Calculated properties

[optB88-vdW] trigonal Al2GaPd2 in P-3m1: calculated energy gap = 0.00 eV
[DFT-HSE06] CuSi in Pm-3m: calculated energy gap = 0.00 eV
[r2SCAN+rVV10] CdAlSiN3 in P21: calculated energy gap = 2.45 eV
[HSE06@PBE] hexagonal SrNaP in P-62m, cell parameters taken from NaBaP: calculated energy gap = 1.72 eV
[DFT-HSE06] orthorhombic TiTa2ZrB4 in Pmm2: calculated energy gap = 0.00 eV
[HSE06@PBE] trigonal Al4AsSb3 in P3m1: calculated energy gap = 0.88 eV
[SG4] monoclinic Ga3AgLa2 in Cm: calculated energy gap = 0.00 eV
[mBEEF] tetragonal CuSn2ZrN in P4/mmm: calculated energy gap = 0.00 eV
[DFT-HSE06] YZn3P3 in P63/mmc: calculated energy gap = 0.89 eV
[SG4] BSe in R-3m, on the lattice of BS (remark: doubtful: a control may not isolate what it is meant to, or may not be quite as described): calculated energy gap = 1.72 eV
[WC] Mg2PbS3 in P-3m1, -1% biaxial strain in the (0001) plane: calculated energy gap = 1.07 eV
[B3PW91] tetragonal Zn2NaRbP2 in P4mm: calculated energy gap = 1.64 eV
[CAM-B3LYP] orthorhombic Al3InAsP3 in Amm2: calculated energy gap = 4.35 eV
[DFT-PBEsol] monoclinic AlGaN2 in Cm, +2.25% [100] uniaxial strain: calculated energy gap = 2.76 eV
[TASK] InAlN2 in P3m1, -0.8% uniaxial strain along [1-100]: calculated energy gap = 1.88 eV [experimental value: Al0.5In0.5N (alloy, wurtzite, P63mc): optical gap 2.56 eV (film, sputtered on sapphire, degenerate n-type 10^20-10^21 cm-3, Burstein-Moss shifted)]
[DFT-HSE06] tetragonal NbAlSr2O6 in I4/m, -2.4% [110] uniaxial strain: calculated energy gap = 4.58 eV
[PBEsol+DMFT] trigonal TiTaSiC3 in P3m1: calculated energy gap = 0.00 eV
[DFT-HSE06] cubic AgLaCs2Br6 in Fm-3m: calculated energy gap = 4.65 eV
[TM] Rh2Co3Ni in C2/m, +2% uniaxial strain along [001]: calculated energy gap = 0.00 eV
[B3LYP] monoclinic MnCaS2O8 in C2/m: calculated energy gap = 5.72 eV
[DFT-r2SCAN] rhombohedral CaSrBr2 in R-3m, +3% axial strain along [1-100] at fixed cross-section: calculated energy gap = 0.00 eV
[DFT-HSE06] monoclinic TlKTeSe4 in Cm: calculated energy gap = 1.32 eV
[WC] monoclinic TiAg4Te3S in Cm: calculated energy gap = 0.95 eV
[B3PW91] tetragonal Ga2Se2Te in I41md, -0.5% [001] uniaxial strain: calculated energy gap = 2.96 eV
[WC] LiCd2AlSe4 in I-4, at 4 GPa: calculated energy gap = 1.78 eV
[DFT (LDA)] tetragonal In2SeI4 in I4/mmm: calculated energy gap = 0.22 eV
[GW (G0W0 from r2SCAN)] orthorhombic InCaBr3 in Cmcm: calculated energy gap = 4.88 eV
[evGW0@r2SCAN] scheelite-type VScO4 in I41/a, -0.75% (001) biaxial strain: calculated energy gap = 4.60 eV [experimental value: unstrained VScO4 (I41/amd): optical gap 3.49 eV (77 K, lowest band of the luminescence excitation spectrum)]
[DFT-HSE06] rhombohedral InPd2 in R3m: calculated energy gap = 0.00 eV
[DFT-HSE06] trigonal W3S2Se4 in P3m1, cell parameters taken from Pt3S2Se4: calculated energy gap = 0.00 eV
[B3LYP] half-Heusler PdYSb: calculated energy gap = 0.92 eV
[DFT-HSE06] rhombohedral AlGa3InN5 in R3m: calculated energy gap = 1.97 eV